FeCo5Pt6 (Cmmm)
functional: EAM (force field)
volume: 12.9 Å³/atom

SnV3O7 (P21/m)
functional: PBE+U
largest spin moment on one atom: 1.090 μB

TaS2 (C2/m)
functional: PBE+D3(BJ)
volume: 18.5 Å³/atom
observed: TaS2 (Fmm2): volume = 35.06 Å³/atom (diffraction)

SnNbGe2 (P-4m2)
functional: MACE-MPA-0 (machine-learned potential)
elastic constant C44: 4.68 GPa
Poisson's ratio (Hill average): 0.465
longitudinal speed of sound in a polycrystal: 3.439 km/s
transverse speed of sound in a polycrystal: 0.883 km/s
elastic Debye temperature: 99.14 K

Sr2HfPbO6 (Amm2)
functional: DFT (PBEsol)
volume: 14.7 Å³/atom

hexagonal-diamond Ge (P63/mmc)
functional: r2SCAN meta-GGA
volume: 22.8 Å³/atom
observed: Ge (Fd-3m): volume = 22.64 Å³/atom (298 K, diffraction)

CuAu-ordered In0.5Ga0.5P
functional: r2SCANh
calculated band gap: 1.96 eV
observed: In0.5Ga0.5P (phase not stated): band gap = 1.8 eV

β-AuCd, +2.4% biaxial strain in the (001) plane
functional: r2SCAN meta-GGA
density of states within about 0.2 eV of the Fermi level: 0.244 states/eV per atom
mean Fermi velocity: 15.35 10⁵ m/s
energy relative to the unstrained cell: 2.384 meV/atom
mean in-plane stress, positive in tension: 0.861 GPa

α-Ti, +2.4% biaxial strain in the (0001) plane
functional: GFN1-xTB (tight binding)
energy relative to the unstrained cell: 18.16 meV/atom
mean in-plane stress, positive in tension: 5.593 GPa

Ti2NiCN2 (P3m1)
functional: MACE-MPA-0 (machine-learned potential)
lowest optical phonon at the zone centre (negative if imaginary): 60.64 cm⁻¹

Co2PdNi (Pmmm)
functional: DFT (PBE)
lattice constant a: 2.588 Å
lattice constant b: 3.638 Å
lattice constant c: 5.162 Å
density: 9.667 g/cm³
mean distance to the nearest neighbour: 2.451 Å

Hf3W3Al2C4 (P3m1)
functional: optB86b-vdW
volume: 13.4 Å³/atom

ZrTa (Pm-3m)
functional: r2SCAN meta-GGA
formation energy: 0.25 eV/atom

V2MoRu (Fm-3m)
functional: DFT (PBEsol)
remark: without LO-TO splitting
highest zone-center phonon frequency: 250 cm-1

ordered Ge0.5Si0.5O2 (P21), +0.5% uniaxial strain along [100]
functional: DFT (PBEsol)
energy relative to the unstrained cell: 0.023 meV/atom
uniaxial stress, positive in tension: 0.238 GPa

zinc-blende AlAs (F-43m), -1% biaxial strain in the (001) plane
functional: GLLB-SC
mean electron effective mass: 0.33 m_e
observed: unstrained AlAs (zinc blende, F-43m): electron mass = 0.71 m_e (density-of-states)

CdSnO3 (R32), +0.75% uniaxial strain along [1-100]
functional: HSE06@PBE
calculated smallest direct gap: 2.114 eV
observed: unstrained CdSnO3 (Pnma): optical gap = 3.0 eV (at an unstated temperature)

AgCuCr2Se4 (Cm)
functional: MACE-MPA-0 (machine-learned potential)
formation energy: -0.36 eV/atom

Cr2Te3 (R-3), +1% biaxial strain in the (11-20) plane, other dimensions held
functional: MACE-MPA-0 (machine-learned potential)
energy relative to the unstrained cell: 1.499 meV/atom
mean in-plane stress, positive in tension: 0.913 GPa

AlBN2 (Amm2)
functional: rev-vdW-DF2
lattice constant a: 11.59 Å
lattice constant b: 5.976 Å
lattice constant c: 4.767 Å
density: 2.648 g/cm³
mean distance to the nearest neighbour: 1.543 Å

TaGeSi (I4mm), +1.5% biaxial strain in the (001) plane, other dimensions held
functional: r2SCAN meta-GGA
density of states within about 0.2 eV of the Fermi level: 0.275 states/eV per atom
mean Fermi velocity: 8.100 10⁵ m/s

ordered Zn0.5Hg0.5S (P-4m2), +1.5% uniaxial strain along [100], other dimensions held
functional: GW (G0W0@PBE)
calculated smallest direct gap: 1.080 eV

NaInSnO4 (Pmc21)
functional: SevenNet-l3i5 (machine-learned potential)
volume: 13.1 Å³/atom

BiInH6 (P4/mmm), P4/mmm order with 33% unlike pairs
functional: DFT (PBE)
remark: doubtful
density of states within about 0.4 eV of the Fermi level: 0.106 states/eV per atom

Mo2S3Se (P3m1), +1.5% biaxial strain in the (0001) plane
functional: PBE+D3(BJ)
mean electron effective mass: 0.62 m_e

InAl2As2Sb (Cm), on the lattice of GaAl2As2Sb
functional: HSE06@PBE
calculated band gap: 1.67 eV

CoAl2 (Cmcm), on the lattice of TiAl2
functional: DFT (PBEsol)
density of states within about 0.2 eV of the Fermi level: 0.575 states/eV per atom
Drude plasma energy (mean over directions): 3.877 eV
resistivity times mean free path, ρλ (mean over directions): 13.56 10⁻¹⁶ Ω m²

TaW3S7Se (P3m1), -3% biaxial strain in the (0001) plane
functional: rev-vdW-DF2
density of states within about 0.4 eV of the Fermi level: 0.184 states/eV per atom
energy relative to the unstrained cell: 31.17 meV/atom
mean in-plane stress, positive in tension: -9.326 GPa

ordered Cd0.25Zn0.75O (Cm)
functional: r2SCAN+D3(BJ)
mean electron effective mass: 0.14 m_e

Pb4C3Ge (P-4m2), +1.5% biaxial strain in the (001) plane
functional: revPBE+D3(BJ)
volume: 22.2 Å³/atom

W2MoO9 (Cmmm)
functional: HSE06@PBE
remark: doubtful: the step to a band edge, which was taken from another method's bands, may not hold here
calculated band gap: 1.78 eV

Rb3NiF5 (P4/mbm)
functional: PBE+U
net magnetic moment: 0.22 μB/atom